Simulation summary

AM05 predicts that In2Ga2PSb3 (#99) (remark: doubtful: it includes the strain energy of another functional's geometry) has a heat of formation of 0.10 eV per atom. GGA-PBEsol predicts that Zr4PbSiN2 (P2/m) has a wavenumber of the lowest-lying optical phonon at the Brillouin zone centre (negative if imaginary) of -57.33 cm-1. MACE-MPA-0+D3(BJ) (machine-learned potential) predicts that WMo3Se8 (#187) (-3% biaxial strain in the (0001) plane) has a mean atomic volume of 19.5 Å³/atom. r2SCAN+rVV10 gives A15 Nb3Si an electronic density of states near the Fermi level (within about 0.2 eV) of 1.275 states/eV per atom. PET-OMat-S+D3(BJ) (machine-learned potential) gives C8H6N2S6 (#14) a wavenumber of the lowest-lying optical phonon at the Brillouin zone centre (negative if imaginary) of 42.79 cm-1. HSEsol gives Pt5Cu (#189) (+5.4% shear strain between [0001] and [1-100]) a computed bandgap energy of 0.00 eV. GGA-PBEsol gives TaSi3C4 (#38) a Debye temperature from elastic wave velocities of 652.9 K. vdW-DF-cx predicts that high-temperature hexagonal barium aluminum oxide (+2.4% biaxial strain in the (0001) plane, other dimensions held) has a computed minimum direct energy gap of 4.049 eV. Measurements on BaAl2O4 (P63) find an optical gap of 6.5 eV (roughly, at 10 K, by ultraviolet excitation spectroscopy, on a powder). PET-OMat-S (machine-learned potential) predicts that Lu3TiSn2N2 (#156) has a heat of formation of -1.16 eV per atom. r²SCAN gives AgCuSnTe3 (#11) a heat of formation of -0.08 eV per atom. r2SCAN+SOC gives Hf2NbGe2 (#127) (on the lattice of Ti2NbGe2) an electronic density of states near the Fermi level (within about 0.2 eV) of 0.379 states/eV per atom. PBEsol+DMFT gives Ba3Nb2SnO9 (#164) a maximum dynamically screened moment of a d shell in the paramagnetic state of 0.390 μ_B, a highest instantaneous on-site magnetic moment of the d electrons of 1.501 μ_B and a quasiparticle mass enhancement factor m*/m_b of 1.411.